First-principles data

crystal, space group, case, theory, remark, result, experiment
AlC2HgSc6, P4/mmm, -1.5% equibiaxial strain in (001), GGA-PBEsol, -, DOS near EF (about ±0.2 eV) 0.662 states/eV per atom; elastic strain energy 6.706 meV per atom; avg. in-plane stress (+ = tension) -4.045 GPa, -
LaScAl2O6, Imm2, -, r²SCAN, -, "computed direct gap Eg,dir 4.242 eV", -
C15 Al2Y, -, -, PET-OMat-S (machine-learned potential), -, Hill-averaged shear modulus GH 61.52 GPa; Young's modulus E in the Hill approximation 145.0 GPa; C11 163.8 GPa; C12 30.89 GPa; C44 58.43 GPa; Hill-averaged Poisson ratio 0.179, C11 171 GPa
hexagonal Si2Y, -, +3% biaxial (0001) strain at constant perpendicular cell length, LDA, without LO-TO splitting, highest-frequency Γ mode without LO–TO splitting 357 cm⁻¹, -
MgAg2, C2/m, -, optB88-vdW, -, cell volume per atom 18.7 Å^3/atom, -
alpha′-Ag3In, -, -, GGA-PBE, -, orientationally averaged unscreened plasma frequency 8.241 eV; ρ × λ (directional average) 9.305 10⁻¹⁶ Ω m²; Hill-averaged Poisson ratio 0.380; longitudinal wave velocity of the polycrystalline aggregate 3.331 km s⁻¹; polycrystalline transverse sound velocity 1.466 km s⁻¹; Debye temperature from elastic wave velocities 184.6 K, -
Si2CN4, Aea2, +2.4% biaxial strain in the (001) plane, PBE0@PBE, -, "computed direct gap Eg,dir 6.508 eV", -
L12 Au3Ni, Pm-3m, -, SCAN, -, computed energy gap 0.00 eV, -
NiFeTiO5, Amm2, -, GGA-PBEsol, -, DOS near EF (about ±0.4 eV) 0.520 states/eV per atom; max. atomic spin moment ms 1.126 μ_B, -
AsBiCaMn, I4/mmm, +4.5% biaxial (001) strain at constant perpendicular cell length, GGA-PBE, -, mean NN distance 2.959 Å; minimum first-shell coordination distance d_min of Ca 3.433 Å; maximum first-shell bond length around calcium 3.470 Å, -
FeSe, -, "free-standing 2D crystal, isotropic in-plane strain of +0.8%", WC, doubtful, computed energy gap 0.00 eV, -
B1 FLi, -, [001] axis strained uniaxially by -1%, HSE06@PBE, -, computed energy gap 11.07 eV, unstrained FLi (Fm-3m): band gap 14.2 eV
CdMnS2, P3m1, -, WC, not the ground state, computed energy gap 0.31 eV, "Mn0.5Cd0.5S (alloy): optical gap 2.24 eV (powder, direct-gap plot, (αhν)^2, diffuse reflectance Tauc plot)"
Cd5S4Te, I-4m2, -, r²SCAN, doubtful, orientationally averaged effective hole mass (harmonic average) 0.577 m0, -
S5SeSn3, P3m1, -, r2SCAN+D3(BJ)-ATM+SOC, doubtful: it includes the strain energy of another functional's geometry, E_form -0.55 eV atom⁻¹, -
CGeNbSn, R3m, -, rev-vdW-DF2, -, theoretical density 6.302 g/cc; mean NN distance 2.276 Å; unit-cell parameter a 3.251 Å; lattice parameter c 25.59 Å; ⟨d⟩ from the Nb site to its 3 NNs 2.055 Å, -
YNbO4, Imm2, -, revPBE, -, computed energy gap 3.79 eV, YNbO4 (C2/c): optical gap 4.3 eV (luminescence excitation spectrum)
S3SeTe2Zn6, P3m1, +1.6% biaxial (0001) strain at constant perpendicular cell length, GGA-PBEsol, -, orientationally averaged effective hole mass (harmonic average) 0.288 m0; elastic strain energy 4.515 meV per atom; avg. in-plane stress (+ = tension) 2.182 GPa, -
Li2MnO8V3, P63mc, -, SCAN, -, net spin moment 0.57 Bohr magnetons per atom, -
Cd2HgS2Se, P3m1, -, PET-OMat-S (machine-learned potential), -, cell volume per atom 27.6 Å^3/atom, -
NbSi4Ti, C2/m, -, r²SCAN, -, minimum first-shell coordination distance d_min of Si 2.350 Å; maximum first-shell bond length around silicon 2.841 Å, -
K2LiVS4, Fddd, -1% biaxial strain in the (001) plane, GGA-PBEsol, -, "computed direct gap Eg,dir 1.433 eV", -
Pb2SSe5Sn4, Cm, "uniaxially strained by -1.5% along [001], zero transverse strain", HSE06@PBE, "doubtful: the step to a band edge, which was taken from another method's bands, may not hold here", computed energy gap 0.34 eV, -
INaO6Pb2, Fm-3m, -, r²SCAN, doubtful, orientationally averaged effective hole mass (harmonic average) 1.944 m0, -